Simulation summary

(100)-oriented GaAl4PSb4 surface (Imm2, #44), slab thickness = 6.4 Å by HSE06 hybrid DFT -> calculated direct band gap 0.866 eV
(010)-oriented PtNi2B surface (Cmcm, #63), slab thickness = 8.3 Å by HSE06 hybrid DFT -> calculated bandgap 0.00 eV
La2RhAl4Ge2 (I4/mmm, #139) by DFT (PBEsol) (remark: without LO-TO splitting) -> top zone-centre optical mode 364 cm-1
(100)-oriented BiPO4 surface (Cmcm, #63), slab thickness = 7.0 Å by HSEsol -> electron affinity 1.79 eV
Mg2Hg2SeS3 (Pm, #6) by RS-DDH -> calculated bandgap 1.90 eV
ZrCo2Zn (Fm-3m, #225) by r2SCAN meta-GGA -> cell length a 5.983 angstrom
(010)-oriented Mg2ZnSi surface (Amm2, #38), slab thickness = 5.8 Å by WC -> workfunction 3.71 eV
Zr2Sn4S5ClSe6 (P3m1), middle pair by r2SCAN+D3(BJ) -> pair association energy (negative favors association) 0.133 eV
MgZr3Pd12 (P4/mmm, #123), neutral Mg on the Pd site (Mg_Pd) (site 3 of 5), relative to the pure elements, supercell of 32 atoms by optB86b-vdW (remark: doubtful: it includes the strain energy of another functional's geometry) -> defect formation energy 0.94 eV
LaIr2Ga2 (I4/mmm, #139), substitutional Pb on the Ga site (Pb_Ga), 1/10 substitution by SG4 -> DOS near EF (about ±0.4 eV) 0.465 states/eV per atom
(110)-oriented Mg2Sc3Cu surface (P4/mmm, #123), slab thickness = 4.6 Å by DFT-LDA -> DOS near EF (about ±0.2 eV) 1.066 states/eV per atom
triclinic BiTaO4, substitutional Sr on the Ta site (Sr_Ta) (site 1 of 2), 1/4 substitution by DD-r2SCANH -> calculated maximum gap around the Fermi energy 1.756 eV, calculated energy of the lowest unoccupied state relative to the highest occupied state 1.556 eV, total magnetization of the cell 1 Bohr magnetons, highest spin moment of any atom 0.246 Bohr magnetons [lab value: undoped BiTaO4 (P-1): band gap 3.06 eV (powder, UV-vis diffuse reflectance)]